Simulation summary

α-Ga by PBE+rVV10L => calculated bandgap energy 0.00 eV [experimental value: band gap 0 eV (a metal, no gap)]
Ta3Nb3C2P4 [P-3m1] by MACE-MPA-0 (machine-learned potential) => ΔE_f -0.53 eV per atom
Hg2SSe [Pmc21] by PBEsol => density ρ 7.806 g/cm^3, mean nearest-neighbour distance 2.580 angstrom, cell parameter a 4.252 angstrom, lattice parameter b 7.371 angstrom, unit-cell parameter c 6.953 angstrom, mean bond length between the Hg site and its 4 nearest neighbours 2.607 angstrom
ScZrCo2In [Cmmm], at 7.5 GPa by LDA => density of states within about 0.2 eV of the Fermi energy 0.917 states/eV per atom